Calculated properties

gallium monophosphide (#187) | SevenNet-l3i5 (machine-learned potential) | energy difference ΔE with respect to the wurtzite phase: 531.7 meV atom⁻¹
orthorhombic tin(II) selenide (#62) | DFT-LDA | atomic volume: 25.2 A^3/atom [lab value: SnSe (Fm-3m): volume 27.27 Å³/atom (diffraction)]
AlGaIn2O6 (#187) | TPSS | atomic volume: 11.5 A^3/atom
PtSeTe (#156) | r2SCAN+rVV10 | DOS within ~0.2 eV of EF: 0.287 states/eV per atom | avg. Fermi velocity vF: 4.887 10⁵ m/s
Ga2AlScN4 (#160) | MACE-MPA-0 (machine-learned potential) (remark: without LO-TO splitting) | highest phonon wavenumber at q = 0 (without LO–TO splitting): 684 cm-1
AlGaAsSb (#156) | SevenNet-l3i5 (machine-learned potential) | atomic volume: 26.4 A^3/atom
WMoSe4 (Pmmn), -4.5% uniaxial strain along [001] | r2SCAN+D3(BJ)-ATM | atomic volume: 20.2 A^3/atom
SnTi3Y4O14 (#166), +4.5% shear strain between [1-100] and [11-20] | DFT (PBEsol) | calculated lowest direct band-gap energy E_dir: 2.868 eV